Calculated properties

Compound	Space group	Case	measured	Theory	Remark	Result
Mo3P	I-42m	+1.6% strain applied along the [100] axis	unstrained Mo3P (I-42m): volume = 14.46 Å³/atom (173 K, diffraction)	MACE-MPA-0 (machine-learned potential)	-	volume per atom 14.3 Å³/atom
Ni	Fm-3m	-	volume = 10.94 Å³/atom (293 K, diffraction)	rSCAN	-	volume per atom 10.5 Å³/atom
ordered Cd0.5Hg0.5BrI	Pmm2	-	-	PET-OMAD-S+D3(BJ) (machine-learned potential)	-	ΔH_f -0.76 eV per atom
GaInO4Zn	R3m	+2% (0001) biaxial strain	unstrained GaInO4Zn (R-3m): band gap = 3.5 eV (single crystal)	WC	-	theoretical electronic band gap 1.14 eV
AlN2Y	R3m	-	-	PBE	-	bulk elastic modulus 129 GPa
BiCoZr	F-43m	-1% strain applied along the [001] axis	-	PBE	without LO-TO splitting	highest Γ-point phonon frequency 211 cm-1
wurtzite AlN	P63mc	-1% strain applied along the [11-20] axis	unstrained AlN (P63mc): volume = 10.43 Å³/atom (diffraction)	MEAM (force field)	-	volume per atom 10.4 Å³/atom
ClCu2N	C2	-	-	LDA	-	theoretical electronic band gap 0.00 eV
Zn3STe2	I4/mmm	-	-	MS2	-	density of states within about 0.2 eV of the Fermi energy 0.224 states/eV per atom
Fe2GaO4	Imma	+0.5% biaxial strain in the (100) plane	unstrained Fe2GaO4 (spinel, Fd-3m): saturation moment per atom = 0.679 μB (quenched)	PBEsol	-	net magnetization 0.08 μ_B/atom
Ti2HfMoSi4	Pmm2	-	-	PBEsol	-	volume per atom 14.9 Å³/atom
CdClGeP	P3m1	-	-	optB88-vdW	doubtful: it includes the strain energy of another functional's geometry	ΔH_f -0.08 eV per atom
GaAlNP	Cm	-1% biaxial strain in the (010) plane	-	PBE	doubtful: the gap is so narrow that the bands may be inverted	m_e* 0.15 mₑ
Bi2O2Se	I4/mmm	-3% strain applied along the [001] axis	-	PBEsol	-	theoretical electronic band gap 0.34 eV
ordered Cd0.375Hg0.375Zn0.25Se	Cmm2	-	-	PET-OMat-S (machine-learned potential)	without LO-TO splitting	highest Γ-point phonon frequency 196 cm-1
ordered RuBr1.5I1.5	Amm2	-1.2% (100) biaxial strain	-	PBE+D3(BJ)	-	distance from ruthenium to the furthest atom in its first coordination sphere 3.011 Å; strain component in the direction normal to (100) 0.289 %
AlBiGaN	Pmm2	-	-	PET-MAD-S 1.6 (machine-learned potential)	-	ΔH_f -0.13 eV per atom
O2Ti(B)	-	+3.6% [001] uniaxial strain, lateral dimensions fixed	TiO2 (TiO2 (B), C2/m): band gap = 3.0 eV (n-type)	AM05	-	theoretical electronic band gap 2.66 eV
OS3Zn4	P3m1	-2% (0001) biaxial strain	-	PBEsol	-	strain energy 7.795 meV/atom; direction-averaged in-plane stress σ_ip (positive for tension) -3.252 GPa
AuSbSn8	C222	(001) plane strained biaxially by +1.5%, remaining dimensions unchanged	-	PET-OMAD-S (machine-learned potential)	-	strain energy 4.144 meV/atom; direction-averaged in-plane stress σ_ip (positive for tension) 1.617 GPa
NaCl-type BrRb	-	-	a = 6.889 Å (fcc, 298 K), density = 3.35 g/cm³ (cubic, 298 K)	PBEsol	-	lattice parameter a 6.848 Å; ρ_calc 3.421 g/cm3; mean nearest-neighbour (NN) spacing 3.424 Å; d_min(Rb–any atom) 3.424 Å
Fe2InP	P21	-0.8% (100) biaxial strain	-	PBEsol	-	lattice parameter a 4.577 Å; unit-cell parameter b 4.664 Å; unit cell dimension c 5.052 Å; ρ_calc 7.955 g/cm3; mean nearest-neighbour (NN) spacing 2.271 Å; smallest first-neighbour distance of iron 2.157 Å
CrGaMn2N	Pmm2	-	-	PW91	doubtful	net magnetization 0.36 μ_B/atom
RbAgIn2Br8	P-1	-	-	r2SCAN	-	theoretical minimum direct band gap 1.277 eV
AgCl2Li	R-3m	-0.8% strain applied along the [1-100] axis	-	PBEsol	-	strain energy 0.129 meV/atom; uniaxial stress (tension positive) -0.242 GPa
SbScSeTe2	P21/m	-	-	LDA	-	theoretical minimum direct band gap 0.829 eV
B2 GaNi	Pm-3m	-	volume = 12.09 Å³/atom (diffraction)	LDA	-	volume per atom 11.5 Å³/atom
Ga2H3O9P3	P63/m	-	volume = 11.55 Å³/atom (diffraction)	PBE	-	volume per atom 12.4 Å³/atom
InGa3Sb4	Amm2	at 1 GPa	-	r2SCAN	-	volume per atom 29.8 Å³/atom
Li6MnO4	P42/nmc	-	-	PBE+U	-	net magnetization 0.46 μ_B/atom
ordered Mg0.375Cd0.125Zn0.5O	Pm	-	-	SevenNet-l3i5 (machine-learned potential)	-	isotropic shear modulus μ (Hill approximation) 36.64 GPa; polycrystalline Young's modulus (Hill) 99.62 GPa
BCGa3Pt3	Amm2	-	-	PBE	-	theoretical electronic band gap 0.00 eV